DFT results

Task: estimate the DFT (PBEsol) result for SrMoO4 [I41/amd].
Answer: formation energy -2.58 eV/atom
Experimentally, SrMoO4 (I41/a) has a formation enthalpy of -371.3 kcal/mol (298 K).

Q: What does PBEsol+D3(BJ) give for MgPb2Br5Cl [Cm] (remark: doubtful: it includes the strain energy of another functional's geometry)?
A: The formation energy is -1.34 eV/atom.

Task: estimate the DFT (PBEsol) result for AgSb3 [P4/mmm].
Answer: formation energy 0.18 eV/atom

Q: What does DFT (PBEsol) give for Ni2B [C2/m]?
A: The formation energy is -0.33 eV/atom.
As measured, Ni2B (tetragonal, I4/mcm) has a formation enthalpy of -63.8 kJ/mol (298 K).

Q: What does DFT-LDA give for Co2ZnSi2 [P4/mbm] (remark: doubtful: it includes the strain energy of another functional's geometry)?
A: The formation energy is -0.40 eV/atom.

Task: estimate the SevenNet-0 (machine-learned potential) result for ScSbS [P4/nmm].
Answer: formation energy -1.24 eV/atom

Q: What does DFT (PBEsol) give for SrCuAgGeSSe3 [P1]?
A: The formation energy is -0.69 eV/atom.

Q: What does r2SCAN meta-GGA give for ZnYGaSe2STe [P1] (remark: doubtful: it relaxed to a cell whose proportions differ from the given one's by over 8%)?
A: The formation energy is -1.09 eV/atom.

Task: estimate the vdW-DF3-opt1 result for Rb2TeBr3Cl3 [Cm].
Answer: formation energy -1.41 eV/atom

Q: What does PET-OMat-S (machine-learned potential) give for ZrRhPdPt [Pmmm]?
A: The formation energy is -0.88 eV/atom.

Task: estimate the MACE-MPA-0 (machine-learned potential) result for NaCa2AlS4 [I-42m].
Answer: formation energy -1.56 eV/atom

Q: What does rVV10 give for HfZrSnSe6 [P312]?
A: The formation energy is -0.91 eV/atom.

Task: estimate the DFT (PBEsol) result for W2SeO5 [I4/mmm].
Answer: formation energy -1.64 eV/atom

Q: What does DFT (PBEsol) give for Sc6AlN7 [R-3]?
A: The formation energy is -1.91 eV/atom.

Task: estimate the PET-MAD-S 1.6 (machine-learned potential) result for WNb2Si2 [P4/mbm].
Answer: formation energy -0.53 eV/atom

Task: estimate the HSE06 hybrid DFT result for AuCu [Pm-3m] (remark: doubtful: it includes the strain energy of another functional's geometry).
Answer: formation energy -0.07 eV/atom
When AuCu (phase not stated) is measured, the formation enthalpy is -4.46 kcal/mol, or -0.0967 eV/atom (298.15 K).

Q: What does HSE06 hybrid DFT give for Zr2VMo3N6 [P312]?
A: The formation energy is -0.82 eV/atom.

Task: estimate the HSE06 hybrid DFT result for Sr2ZnO2ClBr [I4mm] (remark: doubtful: it includes the strain energy of another functional's geometry).
Answer: formation energy -2.32 eV/atom

Task: estimate the SCAN result for AgIn5Te8 [P-42m] (remark: doubtful: it includes the strain energy of another functional's geometry).
Answer: formation energy -0.36 eV/atom
As measured, it has a formation enthalpy of -507.1 kJ/mol (powder, 298 K, solid-state EMF at 420-489 K).

Q: What does DFT (PBEsol) give for Pb3MgZnTe5 [R3m]?
A: The formation energy is -0.39 eV/atom.

Task: estimate the DFT (PBEsol) result for Sc2ZrTiAg8 [I4/mmm].
Answer: formation energy -0.20 eV/atom

Task: estimate the HSE06 hybrid DFT result for Cd3Hg2S4Te [R3m].
Answer: formation energy -0.53 eV/atom

Task: estimate the HSE06 hybrid DFT result for HgInPSe [R3m].
Answer: formation energy -0.34 eV/atom

Q: What does WC give for NaLiCdSnS3Se [P1] (remark: doubtful: it includes the strain energy of another functional's geometry)?
A: The formation energy is -0.78 eV/atom.